{"formula": "PtPd", "sg": "P-6m2", "xc": "PBEsol", "computed bandgap [eV]": 0.00}
{"formula": "Cs2PbCl2At2", "sg": "I4/mmm", "case": "-1% uniaxial strain along [110]", "xc": "HSE06", "computed bandgap [eV]": 3.08}
{"formula": "NaZnCl3", "sg": "R-3", "xc": "PBEsol", "computed bandgap [eV]": 4.09}
{"formula": "half-Heusler TaFeSb", "case": "+2.4% biaxial strain in the (111) plane", "observed": "unstrained TaFeSb (F-43m): band gap 0.53 eV (room-temperature FTIR reflectance)", "xc": "r²SCAN+rVV10", "computed bandgap [eV]": 1.02}